As measured, the (001) surface of TiO2 (P42/mnm) has an ionisation energy of 7.36 eV (single crystal, (001) face, photoelectron spectroscopy). PBE+U predicts that the (001) surface of rutile TiO2 (P42/mnm) (4.4 Å film) has an ionization potential of 5.3 eV.
r2SCAN+rVV10 gives the Ge<sub>Si</sub>[0] defect in ordered Ge<sub>0.5</sub>SiSn<sub>0.5</sub>C (No. 119) (30 atoms per supercell, pure elements as reference) (remark: doubtful: it includes the strain energy of another functional's geometry) a formation energy of 0.5 eV.
Measurements on HgI2 (P42/nmc) find a band gap of 2.13 eV (tetragonal, 300 K, direct). r2SCAN+D4 gives alpha-mercuric iodide (No. 137) a calculated smallest direct gap of 1.485 eV.
DFT (PBE) predicts that a neutral Li interstitial in diamond cubic Si (Fd-3m) (32-atom cell, from the pure elements) has a formation energy of 0.3 eV.
DFT (PBE) predicts that the (111) face of L12 Au<sub>3</sub>Cu (11.5-Å-thick slab) (remark: doubtful: the k-mesh, or the interpolation on it, may be too coarse) has a density of states within about 0.2 eV of the Fermi level of 0.392 states/eV per atom.
HSE06+D3(BJ) gives the (010) face of ordered In<sub>0.8</sub>Al<sub>0.2</sub>P<sub>0.6</sub>Sb<sub>0.4</sub> (No. 160) (8.6-Å-thick slab) a calculated band gap of 1.6 eV.
MACE-MPA-0 (machine-learned potential) gives the (001) face of rock salt zirconium nitride (No. 225) (6.9-Å-thick slab) a surface energy of 1.4 J/m2.
optB86b-vdW predicts that the (100) face of silicon carbide (No. 40) (7.2-Å-thick slab) has a density of states within about 0.2 eV of the Fermi level of 0.195 states/eV per atom.
As measured, GeO2 (P3221) has a band gap of 6.6 eV (hexagonal, quartz type). DFT (PBE) predicts that α-quartz germanium dioxide (No. 154) has a calculated widest gap near the Fermi level of 3.089 eV and a calculated gap between filled and empty levels of 3.089 eV.
r2SCAN meta-GGA predicts that the (11-20) face of copper chromium diselenide (No. 160) (3.6-Å-thick slab) has a density of states within about 0.2 eV of the Fermi level of 0.398 states/eV per atom, a spin polarisation near the Fermi level of 100 % and a largest spin moment on one atom of 3.246 μB.
PBE+D3 gives an atomically thin sheet of ordered Mg<sub>0.5</sub>Zn<sub>0.5</sub>H<sub>2</sub>O<sub>2</sub> (No. 10) (1L) an ionization potential of 3.9 eV.
As measured, Nb2O5 (phase not stated) has an electron affinity of 4.25 eV (from conduction band minimum versus vacuum). RPBE gives the (010) face of niobium pentoxide (No. 59) (12.9-Å-thick slab) an electron affinity of 4.3 eV.